First-principles data

The (010) surface of In3SbS6 (P21/m) (3.8 Å film) was studied in HSE06, where its calculated direct band gap equals 2.865 eV.
Within GGA-PBEsol, the InBP2 (11-20) surface (R3m, no. 160) (3.6 Å film) is found to have a calculated direct band gap of 1.125 eV.
Within HISS, TlIO4 (I41/a, no. 88) is found to have a calculated direct band gap of 4.482 eV.
CaSrNF (R3m, no. 160) was studied in r2SCAN+SOC, where its calculated direct band gap equals 2.249 eV.
Within TASK, the (110) surface of SnSiGe2 (Imm2) (3.9 Å film, hydrogen-capped) is found to have a calculated direct band gap of 3.793 eV.
Within HSE06, the KPF6 (11-20) surface (R-3, no. 148) (11.0 Å film) (remark: doubtful) is found to have a calculated direct band gap of 9.572 eV.
Within LDA, a sheet of TlAsS2 (P-1) (2 layers) is found to have a calculated direct band gap of 1.347 eV. Experimentally, bulk TlAsS2 (lorandite, P21/c) has a band gap of 2.25 eV (single crystal, polarized optical spectroscopy).
AlWNbTi (F-43m, no. 216) was studied in HSE06, where its calculated direct band gap equals 0.203 eV.
A 2D slab of PdSeICl (P-1, no. 2) (2 layers) was studied in HSE06 (remark: doubtful: the cells may differ in a second way, such as a distortion that only some of them made, so their differences needn't come from the stated change), where its calculated direct band gap equals 1.902 eV.
Within GW (G₀W₀@r2SCAN), a 2D slab of AlCoCl6 (C2, no. 5) (1 layer) is found to have a calculated direct band gap of 4.877 eV.
The (010) surface of BeHgS2 (Pmn21) (15.3 Å film) was studied in GGA-PBEsol, where its calculated direct band gap equals 1.210 eV.
Within HSE06, the (001) surface of Na2HgF4 (C2/m) (5.1 Å film) is found to have a calculated direct band gap of 4.525 eV.
Within SG4, the CdZn2Te3 (100) surface (Cmc21, no. 36) (19.7 Å film) is found to have a calculated direct band gap of 1.375 eV.
PbAt2 (R-3m, no. 166) was studied in HLE17, where its calculated direct band gap equals 2.381 eV.
the CdAg2GeSe3Te (010) surface (Cm, no. 8) (4.2 Å film) was studied in HISS, where its calculated direct band gap equals 2.833 eV.
Within r²SCAN, ZnNiLa2O6 (R-3, no. 148) is found to have a calculated direct band gap of 1.435 eV.
A 2D slab of CuTlS (P4/nmm, no. 129) (1 layer) was studied in GGA-PBEsol, where its calculated direct band gap equals 0.860 eV.
Within HLE17, MoBaO4 (P21/m, no. 11) is found to have a calculated direct band gap of 4.322 eV. Measurements on MoBaO4 (scheelite, I41/a) find an optical gap of 4.47 eV (powder, ball-milled 30 min at 850 rpm, crystallite size 27 nm, UV-Vis absorption).
A film with its surfaces parallel to the (100) planes of Bi2CaF8 (about 8 Å thick (on the ordered crystal's own axes), with H for the outermost F) was studied in HSE06, where its calculated direct band gap equals 4.252 eV.
Within HISS, NbVO5 (P21/m) is found to have a calculated direct band gap of 4.552 eV.
the ordered In0.4Ga0.2Al0.4As (100) surface (C2, no. 5) (13.9 Å film) was studied in HSE06, where its calculated direct band gap equals 1.669 eV.
Within r²SCAN, ordered MgS0.2Se0.8 (Immm, no. 71) is found to have a calculated direct band gap of 2.504 eV.
ScSeS (C2/m, no. 12) was studied in HSEsol, where its calculated direct band gap equals 1.749 eV.
Within sX-LDA, the AgLi2AsS4 (100) surface (I-42m, no. 121) (11.1 Å film) is found to have a calculated direct band gap of 2.075 eV.
Within rev-vdW-DF2, the Zn2Pb3S5 (010) surface (C2/m, no. 12) (8.2 Å film) is found to have a calculated direct band gap of 1.452 eV.
the In3NAsSb (010) surface (Cm, no. 8) (8.2 Å film) was studied in r2SCAN+SOC, where its calculated direct band gap equals 0.895 eV.
the HgTlCl3 (100) surface (Pnma, no. 62) (9.1 Å film) was studied in HISS, where its calculated direct band gap equals 4.265 eV. Experiment gives bulk HgTlCl3 (Pnma) a band gap of 2.74 eV (single crystal, 292 K, optical absorption edge).
ordered PbS0.2Te0.8 (R-3m, no. 166) was studied in HSEsol, where its calculated direct band gap equals 0.996 eV.
the perovskite YLaO3 (100) surface (9.1 Å film) was studied in HSE06, where its calculated direct band gap equals 4.334 eV.
the AlCdAgTe3 (010) surface (Cm, no. 8) (11.1 Å film) was studied in HISS+SOC, where its calculated direct band gap equals 2.487 eV.
Ag2NaCl3 (I4/mmm, no. 139) was studied in HSE06, where its calculated direct band gap equals 4.378 eV.
The (100) surface of BaPb2F5I (P4/nmm) (9.0 Å film) was studied in HSE06, where its calculated direct band gap equals 4.106 eV.